DFT results

Compound  Space group  Theory  Mean atomic volume [A^3/atom]  observed
TaSnS$_{2}$Se$_{2}$  P2/m, monoclinic  PBE+D3(BJ)  22.8  -
ZnCdTiSnO6  R3  PBEsol  11.6  -
KNa$_{2}$AsO$_{4}$  I$\bar{4}$2m, tetragonal  PBEsol  15.0  -
Ga$_{4}$NAs$_{3}$  I$\bar{4}$2m, tetragonal  SevenNet-0 (machine-learned potential)  20.5  -
emplectite (CuBiS$_{2}$)  -  PET-OMat-S (machine-learned potential)  22.4  volume 21.85 Å³/atom (diffraction)
Na$_{2}$Ag$_{2}$SeS  P4mm, tetragonal  PBE  21.3  -
Hf5TiMo2N4  C2  PET-OMAD-S (machine-learned potential)  13.9  -
HfGeSi$_{4}$N$_{8}$  I$\bar{4}$, tetragonal  PBEsol  10.7  -